According to HISS, Al₇P₆Sb in R3m has a volume of 21.4 Å³ per atom.
According to HISS, SrAg₂InGe in Imm2 has a volume of 23.6 Å³ per atom.
According to BEEF-vdW, Zr₂P₂TeSe in Imm2 has a volume of 20.7 Å³ per atom.
At the DFT (r2SCAN) level, Rh₂CuAl₃ in Cmmm shows a volume of 13.2 Å³ per atom.
According to vdW-DF-cx, Ir₃Zn in Pmmm has a volume of 14.0 Å³ per atom.
At the PET-OMat-S (machine-learned potential) level, Ti₃PtB₄ in Pmmm shows a volume of 10.3 Å³ per atom.
At the DFT (r2SCAN) level, Nb in Im-3m (+1% biaxial strain in the (001) plane) shows a volume of 18.2 Å³ per atom. In the lab, unstrained Nb (Im-3m) shows a volume of 18.07 Å³/atom (diffraction).
At the DFT (r2SCAN) level, LiFeCl₆ in P1̄ shows a volume of 21.4 Å³ per atom.
At the PET-MAD-S 1.6 (machine-learned potential) level, Fr₄Au₄Se₃S in Imm2 (remark: doubtful: it relaxed to a cell whose proportions differ from the given one's by over 8%) shows a volume of 38.2 Å³ per atom.
According to DFT (LDA), ScInS₂ in R3̄m has a volume of 21.1 Å³ per atom.
According to DFT (PBEsol), Cd3Zn2Te5 in R3m has a volume of 31.6 Å³ per atom.
At the DFT (PBEsol) level, cubic KTaO₃ shows a volume of 12.7 Å³ per atom. In the lab, it shows a volume of 12.69 Å³/atom (298 K, diffraction).
At the hybrid DFT (HSE06) level, Nb2Cu in I4/mcm shows a volume of 16.0 Å³ per atom.
At the DFT (r2SCAN) level, Li₇TaO₆ in R3 (under uniaxial strain of +2.4% in the [0001] direction) shows a volume of 9.2 Å³ per atom.
According to r2SCAN+SOC, NbB in P2₁/m has a volume of 11.4 Å³ per atom. Measurements on NbB (Cmcm) find a volume of 11.39 Å³/atom (diffraction).
At the HSE06+D3(BJ) level, ordered In₂Se₂.₅S₀.₅ in Cm (under uniaxial strain of -1.2% in the [010] direction) shows a volume of 24.1 Å³ per atom.